DFT results

According to MACE-MPA-0+D3(BJ) (machine-learned potential), magnesium zinc oxide (MgZn3O4) (space group #156) has a volume of 12.1 Å³/atom.
According to revPBE, neutral V_O (site 1 of 2) in Mg2GeSiO6 (space group #146) (relative to the pure elements, supercell of 40 atoms) (remark: doubtful: it includes the strain energy of another functional's geometry) has a formation energy of 4.32 eV.
According to DFT-PBEsol, the (100) surface of TiNiSi2 (space group Pmmn) (3.8 Å film) has a work function of 4.71 eV.
According to DFT-PBEsol, Ga substituting for Fe in Ni3Fe (space group I4/mmm) (1 in 8) has a density of states within about 0.4 eV of the Fermi level of 0.996 states/eV per atom, a spin polarisation near the Fermi level of -49.91 %, a net spin moment of the cell of 31.86 μB and a largest spin moment on one atom of 2.739 μB.
According to DFT-r2SCAN, tungsten dichloride dioxide (space group #26) has a computed band gap of 2.19 eV. Experimentally, WO2Cl2 (Cc) has a band gap of 2.8 eV (UV-vis diffuse reflectance).
According to DFT-PBE, Zn2SeTe (space group #156) has a bulk modulus of 48 GPa.
At the DFT-PBEsol level, neutral V_Fe in sodium iron arsenide (space group #129) (supercell size: 24 atoms) shows a mean outward shift of the defect site's first shell of neighbours of -0.091 Å and a largest shift of a host atom of 0.130 Å.
According to DFT-PBE, the (100) facet of iron nickel silicide (FeNiSi2) (space group #4) (4.5-Å-thick slab) (remark: doubtful) has an ionization energy of 4.86 eV.
According to WC, the (101) facet of bismuth oxyselenide (space group #139) (11.1-Å-thick slab) has a computed band gap of 1.33 eV.
According to DFT-PBE, Bi substituting for Sr in PbSrTi2O6 (space group P4mm) (1 in 4) has a substitution energy of 4.94 eV.
According to DFT-PBE, sodium magnesium manganese oxide (Na2MgMn3O8) (space group #166) has a formation energy of -1.87 eV/atom.
At the DFT-PBE level, a (110)-oriented film of manganese zinc sulfide (MnZnS2) (approximately 7 Å thick, {100} in cubic notation, with tin replacing the outermost manganese) shows a work function of 3.76 eV.
At the DFT (LDA) level, the (11-20) facet of In3Ga2P4As (space group #160) (8.2-Å-thick slab) shows an ionization energy of 5.28 eV.
According to DFT (LDA), a two-dimensional crystal of cadmium manganese chloride (CdMnCl4) (space group #12) (number of layers: 2) (remark: doubtful) has a hole mass (harmonic mean over directions) of 1.529 m_e.
According to PBE+D2, neutral F_i in Mo2Se3Te (space group #156) (supercell size: 24 atoms) (remark: doubtful: the moment doesn't fit the electron count, so bands are partly filled on this k-mesh) has a net spin moment of the cell of 0.875 μB and a largest spin moment on one atom of 0.173 μB.
At the PET-OMat-S (machine-learned potential) level, intermetallic Li2Pd3Pt9Cd2 (space group #42) shows a bulk modulus of 167 GPa.
According to DFT-PBE, the (100) surface of TiMoCo2Si2 (space group Pmn21) (5.4 Å film) has a work function of 4.58 eV.
According to DFT-PBEsol, the (001) facet of monoclinic InGaO3 (space group #12) (17.7-Å-thick slab) has an electron affinity of 5.92 eV.
According to HSE06@PBE, the (11-20) surface of wurtzite InP (space group P63mc) (6.2 Å film) has a computed smallest direct gap of 2.116 eV. In the lab, InP (P63mc) shows a band gap of 1.42 eV (nanostructure, 300 K, photoluminescence).
According to DFT (LDA), the (100) facet of intermetallic AgCuNiSn (space group #31) (6.7-Å-thick slab) has a work function of 4.94 eV.
According to PBE+D3(BJ), Cl_S in zincblende zinc sulfide (1 out of 16) has a computed widest gap near the Fermi level of 2.064 eV and a computed gap between filled and empty levels of 0.000 eV. In the lab, undoped ZnS (cubic, F-43m) shows a band gap of 3.68 eV (298 K).
According to DFT-PBEsol, hafnium tungsten bismuth antimonide (Hf3W3BiSb) (space group #146) has a density of states within about 0.4 eV of the Fermi level of 0.581 states/eV per atom.
At the PET-MAD-S 1.6 (machine-learned potential) level, Bi_Sb in strontium silver antimonide (SrAg4Sb2) (space group #166) (1 out of 8) shows a substitution energy of 0.37 eV.
At the DFT-r2SCAN level, a neutral Br vacancy in rock-salt AgBr (space group Fm-3m) (32-atom cell, Ag-rich) shows a formation energy of 1.09 eV.
At the rev-vdW-DF2 level, 3R-tungsten disulfide shows a volume of 18.0 Å³/atom. As measured, it has a volume of 17.74 Å³/atom (diffraction).
At the DFT-PBEsol level, intermetallic LaIn2Ga4 (space group #35) shows a volume of 21.9 Å³/atom.
At the DFT-PBEsol level, neutral V_Ta in barium bismuth tantalum oxide (Ba2BiTaO6) (space group #148) (supercell size: 40 atoms) (remark: doubtful: the moment doesn't fit the electron count, so bands are partly filled on this k-mesh) shows a net spin moment of the cell of 0.727 μB and a largest spin moment on one atom of 0.077 μB.
According to DFT-r2SCAN, the (11-20) facet of 2H-indium arsenide (10.7-Å-thick slab) has a mean distance to the nearest neighbour of 2.626 Å, a distance between the film's outermost nuclei of 9.066 Å and a shortest distance between two atoms of 2.594 Å.
According to MACE-MPA-0 (machine-learned potential), Na2AlInSi4O12 (space group #5) has a shear modulus (Hill average) of 62.23 GPa, a Young's modulus (Hill average) of 156.3 GPa, a highest zone-centre vibration of the computed cell of 1016 cm⁻¹, an energy of mixing from NaInSi2O6 and NaAlSi2O6 in the C2/c structure of 10.22 meV/atom, a Poisson's ratio (Hill average) of 0.256 and a longitudinal speed of sound in a polycrystal of 7.231 km/s.
At the WC level, a two-dimensional crystal of Si3H (space group #164) (number of layers: 2) shows an electron affinity of 3.77 eV.
According to LDA+U, a two-dimensional crystal of H2CrO2 (space group #36) (1L) (remark: not the ground state) has a largest spin moment on one atom of 3.716 μB.
According to MACE-MPA-0 (machine-learned potential), barium zirconium hafnium oxide (Ba2ZrHfO6) (space group #123) has a volume of 15.1 Å³/atom.